Computed values

- (0001)-oriented MgNiO₃ surface (R3̄, #148), 18.0-Å-thick slab: r²SCAN surface energy γ 1.00 J/m^2
- (010)-oriented Ta₁₁Nb surface (Cmmm, #65), 13.9-Å-thick slab: GGA-PBEsol calculated energy gap 0.00 eV
- lead monoxide (Pnma, #62), isolated sheet, 2L: LAK mh* (harmonic average over directions) 2.550 m₀
- La₃ZnIn₂ (P4/mmm, #123): r2SCAN+rVV10+SOC (remark: doubtful: it includes the strain energy of another functional's geometry) ΔEf -0.54 eV atom⁻¹
- MgPdAuZn (F4̄3m, #216): PET-OMat-S (machine-learned potential) (remark: without LO-TO splitting) highest phonon wavenumber at q = 0 (without LO–TO splitting) 255 cm^-1
- ordered W₀.₅Mo₀.₅S₁.₂₅Te₀.₇₅ (P3m1, #156), neutral Te vacancy (site 3 of 3), vs. pure elements, 48 atoms/cell: GGA-PBEsol (remark: doubtful: it includes the strain energy of another functional's geometry) formation enthalpy 1.77 eV
- Ti6SiC2N2 (C2/m): PET-MAD-S 1.6 (machine-learned potential) ΔEf -1.13 eV atom⁻¹
- KNa2Sb (Fm-3m), (110) surface, 13.6 Å film: HISS ionisation energy 3.55 eV
- Pd₈GaGe₂ (Immm, #71): r²SCAN a 4.013 angstrom, unit-cell parameter b 7.068 angstrom, lattice parameter c 11.66 angstrom
- Sn2SSe3 (Pmn21), sheet, 1 layer: HSEsol calculated min. direct gap 1.659 eV
- (100)-oriented Sc₅HfN₄ surface (C2/m, #12), 6.7-Å-thick slab: GGA-PBEsol work function 2.82 eV
- (112̄0)-oriented CoCu₅Al surface (R3m, #160), 3.8-Å-thick slab: r2SCAN+rVV10 work function 4.56 eV
- Sc3N2 (P-3m1), neutral H interstitial, 35-atom cell: v2-sregTM near-Fermi-level density of states (DOS, window half-width ≈ 0.4 eV) 0.412 states/eV per atom
- LaPdCuZn (R3m, #160): HSE near-Fermi-level density of states (DOS, window half-width ≈ 0.4 eV) 0.484 states/eV per atom
- (112̄0)-oriented LaY₄Se₅ surface (R3̄m, #166), 4.0-Å-thick slab: r2SCAN+D3(BJ) near-Fermi-level density of states (DOS, window half-width ≈ 0.2 eV) 0.807 states/eV per atom
- α-tin(II) sulfide (Pnma, #62), Br-on-S substitution, 1 of 16 replaced: GGA-PBEsol (remark: doubtful: it relaxed to a cell whose proportions differ from the given one's by over 8%) substitution energy E_sub 0.24 eV
- Sr₂HfCoO₆ (I4/mmm, #139), N-on-O substitution, 1 of 18 replaced: r²SCAN near-Fermi-level density of states (DOS, window half-width ≈ 0.4 eV) 0.130 states/eV per atom, spin polarization around the Fermi energy -82.69 %, net spin magnetic moment per cell 4 Bohr magnetons, largest local spin magnetic moment μ_spin 0.813 Bohr magnetons
- W3Te4 (R-3), (0001) surface, 7.8 Å film: GGA-PBEsol surface energy γ 0.88 J/m^2
- (111)-oriented Hf₆In₂S surface (Fm3̄m, #225), 21.0-Å-thick slab: PET-OMAD-S+D3(BJ) (machine-learned potential) surface energy γ 2.33 J/m^2
- strontium peroxide (C2/c, #15): HSE volume 15.1 A^3/atom; vs measured: SrO2 (I4/mmm): volume = 13.76 Å³/atom (diffraction)
- (112̄0)-oriented SrAlSiH surface (P3m1, #156), 16.8-Å-thick slab: HSE slab thickness between the outermost nuclei 17.04 angstrom, minimum nearest-neighbour distance 1.656 angstrom
- (110)-oriented Ca₃PbH₂ surface (Cmcm, #63), 6.9-Å-thick slab: BEEF-vdW (remark: doubtful: it includes the strain energy of another functional's geometry) surface energy γ 0.79 J/m^2
- Ta₄V₃C₇ (R3̄m, #166): GGA-PBEsol near-Fermi-level density of states (DOS, window half-width ≈ 0.4 eV) 0.437 states/eV per atom
- PtAu₂Zn (P4/mmm, #123), neutral Au vacancy, supercell of 32 atoms: r²SCAN average nearest-neighbor outward relaxation at the defect site -0.081 angstrom, maximum atomic displacement in the host lattice 0.149 angstrom